Computed values

## In3Ag3Te5Se (Cm)
PET-OMAD-S (machine-learned potential) results
shear modulus (Hill average): 21.54 GPa
Young's modulus (Hill average): 57.40 GPa
highest zone-centre vibration of the computed cell: 136.3 cm⁻¹
energy of mixing from AgInSe2 and AgInTe2 in the R-3m structure: 5.453 meV/atom
Poisson's ratio (Hill average): 0.332
longitudinal speed of sound in a polycrystal: 3.371 km/s

## Al2GeS (I-42d)
r²SCAN results
lowest optical phonon at the zone centre (negative if imaginary): 104.2 cm⁻¹
mean lattice thermal conductivity at 300 K: 16.78 W/(m K)
lattice thermal conductivity across the c axis at 300 K: 16.32 W/(m K)
lattice thermal conductivity along the c axis at 300 K: 17.72 W/(m K)
mean lattice thermal conductivity at 300 K with a single isotope of each element: 17.54 W/(m K)

## AgYSrS2Se (Cmcm)
PBEsol results
lowest optical phonon at the zone centre (negative if imaginary): 32.61 cm⁻¹
mean electronic relative permittivity: 6.906
long-wavelength refractive index (mean over directions): 2.628

## KCsAs2O4 (C2), same cell size and shape as CsKSb2O4
r²SCAN results
lowest optical phonon at the zone centre (negative if imaginary): -158.0 cm⁻¹
mean electronic relative permittivity: 2.962
long-wavelength refractive index (mean over directions): 1.721

## B20 AlPt
r²SCAN results
volume: 15 Å³ per atom

## MgSnSb2 (I-42d)
LDA results
energy of formation: -0.1 eV per atom

## CdZn2S2Se (Cmc21)
r²SCAN results
calculated band gap: 2.0 eV

## Y2AgAuS4 (Pm)
evGW0@r²SCAN results
calculated band gap: 2.5 eV

## MoVGe4 (C2/m)
PET-OMat-S (machine-learned potential) results
volume: 15 Å³ per atom

## MgCd3S2TeSe (Cm)
r²SCAN results
mean electron mass: 0.16 electron masses

## Fe2C (I4/mcm)
r²SCAN results
volume: 9 Å³ per atom

## Al2InP3 (I-4m2), biaxially strained by -1% in the (001) plane
PBEsol+D3 results
calculated smallest direct gap: 1.685 eV

## YAt3 (Cmcm)
PET-MAD-S 1.6+D3(BJ) (machine-learned potential) results
remark: without LO-TO splitting
top optical phonon: 154 cm⁻¹

## ordered Sn0.3Si0.7 (I-4m2), +1.5% uniaxial strain parallel to [110]
HSE06 results
volume: 24 Å³ per atom

## AlSiP (P3m1), -3% biaxial strain in the (0001) plane
r²SCAN results
lattice constant a: 3.744 Å
lattice constant c: 9.657 Å
density: 2.438 g/cm³
mean distance to the nearest neighbour: 2.310 Å
shortest distance from Si to its first shell of neighbours: 2.278 Å
longest distance from Si to its first shell of neighbours: 2.473 Å

## IrNi2Ge4 (R-3m)
HSE06 results
lowest optical phonon at the zone centre (negative if imaginary): 71.06 cm⁻¹

## LuNaSb2O6 (R3)
LDA results
mean electronic relative permittivity: 4.545
long-wavelength refractive index (mean over directions): 2.132
birefringence (extraordinary less ordinary index): 0.002

## Al2CuSe4 (I-42m)
r²SCAN results
density of states within about 0.2 eV of the Fermi level: 0.574 states/eV per atom
shear modulus (Hill average): 20.75 GPa
Young's modulus (Hill average): 53.72 GPa
elastic constant C11: 61.08 GPa
elastic constant C12: 44.62 GPa
elastic constant C13: 28.74 GPa

## VMo2CrO6 (R3)
PBEsol results
elastic constant C33: 534.2 GPa
elastic constant C44: 203.7 GPa
Poisson's ratio (Hill average): 0.343
longitudinal speed of sound in a polycrystal: 7.808 km/s
transverse speed of sound in a polycrystal: 3.814 km/s
elastic Debye temperature: 599.6 K

## ordered Al0.25Ga0.75Se (C2)
SevenNet-0 (machine-learned potential) results
energy of formation: -0.5 eV per atom

## Sn2Pb3SeTe4 (I4mm)
HSE06 results
energy of formation: -0.4 eV per atom

## Bi2Se2IBr (Pm), +2.4% uniaxial strain parallel to [001]
r²SCAN+D3(BJ) results
volume: 34 Å³ per atom

## Mg5SrTe6 (C2/m)
PBEsol results
volume: 27 Å³ per atom

## delafossite CuAlO2 (R-3m), +1.5% biaxial strain in the (10-10) plane
PBEsol results
volume: 10 Å³ per atom
experiment: unstrained CuAlO2 (R-3m): volume 10.04 Å³/atom (diffraction)

## Ir2Si (Fm-3m)
HSEsol results
transverse speed of sound in a polycrystal: 1.826 km/s
elastic Debye temperature: 253.9 K

## AgK2Cs3Sb2 (R-3m)
r²SCAN+SOC results
energy of formation: -0.6 eV per atom

## KCsS (F-43m)
PBEsol results
bulk modulus: 18 GPa

## Hg4Se3Te (Cm)
PBEsol results
bulk modulus: 46 GPa

## Sc4OSe3 (Cmmm)
r²SCAN results
volume: 18 Å³ per atom

## wurtzite MgTe (P63mc), -1.5% biaxial strain in the (0001) plane
PET-OMAD-S+D3(BJ) (machine-learned potential) results
lowest optical phonon at the zone centre (negative if imaginary): 27.15 cm⁻¹
mean lattice thermal conductivity at 300 K: 5.551 W/(m K)
lattice thermal conductivity across the c axis at 300 K: 5.140 W/(m K)
lattice thermal conductivity along the c axis at 300 K: 6.373 W/(m K)
mean lattice thermal conductivity at 300 K with a single isotope of each element: 5.720 W/(m K)

## TaTi3Si2 (Cmmm)
SevenNet-l3i5 (machine-learned potential) results
shear modulus (Hill average): 37.48 GPa
Young's modulus (Hill average): 103.2 GPa
Poisson's ratio (Hill average): 0.377
longitudinal speed of sound in a polycrystal: 5.306 km/s
transverse speed of sound in a polycrystal: 2.356 km/s
elastic Debye temperature: 316.8 K

## NiCoLa2Ca (Pm)
vdW-DF-cx results
remark: doubtful: it includes the strain energy of another functional's geometry
energy of mixing from CaLa2Ni2 and CaLa2Co2 in the Cmmm structure: -6.100 meV/atom